First-principles data

Gd2GeO5 [P21/c] | r2SCAN | volume per atom 14 Å³/atom
RbCu2I3 [Pnma] | r2SCAN+rVV10 | volume per atom 33 Å³/atom
BeZnGe2As4 [I-4] | HSE06 | volume per atom 21 Å³/atom
LiNi6Ga6 [Immm] | r2SCAN | volume per atom 13 Å³/atom
NaMnGe2O6 [C2/c] | r2SCAN+U | volume per atom 12 Å³/atom
BaLaCuTe3 [Pnma] | r2SCAN+rVV10 | volume per atom 33 Å³/atom [lab value: volume 32.60 Å³/atom (diffraction)]
Y2Pd3Al5 [Ibam] | r2SCAN | volume per atom 18 Å³/atom
Ca3Ni4Si4N3 [I4/mmm] | r2SCAN | volume per atom 14 Å³/atom
ZnSiAsP [I212121] | r2SCAN+rVV10 | volume per atom 20 Å³/atom
CoGa2Al6 [P-62m] | r2SCAN | volume per atom 16 Å³/atom
CsVTe2 [C2/c] | r2SCAN | volume per atom 42 Å³/atom
ZrNF [Pmmn] | optB86b-vdW | volume per atom 13 Å³/atom
ScRh2Cd [Fm-3m] | r2SCAN | volume per atom 16 Å³/atom
Sn11ReO24 [Pmmm] | r2SCAN | volume per atom 12 Å³/atom
LuPdAl [Imma] | r2SCAN | volume per atom 18 Å³/atom
MgRh2Sb [Fm-3m], no spin | r2SCAN+rVV10 | volume per atom 15 Å³/atom
Tl2Pd3S4 [Fmmm] | r2SCAN+rVV10 | volume per atom 22 Å³/atom
perovskite BaSnO3 | HSE06 | volume per atom 14 Å³/atom [lab value: volume 13.87 Å³/atom (diffraction)]
Sr2Au3Cd5 [Cmc21] | r2SCAN+rVV10 | volume per atom 24 Å³/atom
Mg3MoO6 [R3] | r2SCAN | volume per atom 10 Å³/atom
CaMg15C8 [F-43m] | r2SCANh | volume per atom 14 Å³/atom
Sc3MoN4 [P2/c] | r2SCAN+rVV10 | volume per atom 11 Å³/atom
NbRhP [Pnma] | r2SCAN+rVV10 | volume per atom 14 Å³/atom
Zn26SnS27 [F-43m] | r2SCANh | volume per atom 20 Å³/atom
CdAlSbSe [Pmn21] | r2SCAN | volume per atom 29 Å³/atom
ScRh3Si2 [P6/mmm] | r2SCAN | volume per atom 15 Å³/atom
CdSc2Se4 [Fd-3m] | r2SCAN+rVV10 | volume per atom 25 Å³/atom
Ag2CdSnSe2S2 [C2] | r2SCAN+rVV10 | volume per atom 26 Å³/atom
SrCu2GeS4 [P3221] | r2SCAN | volume per atom 21 Å³/atom [lab value: SrCu2GeS4 (P32): volume 20.81 Å³/atom (diffraction)]
Nb5Ge [Cmmm] | r2SCAN | volume per atom 17 Å³/atom
CoB [Pnma] | r2SCAN | volume per atom 8 Å³/atom [lab value: volume 7.86 Å³/atom (diffraction)]
TlI [Cmcm] | optB86b-vdW | volume per atom 39 Å³/atom [lab value: volume 38.86 Å³/atom (diffraction)]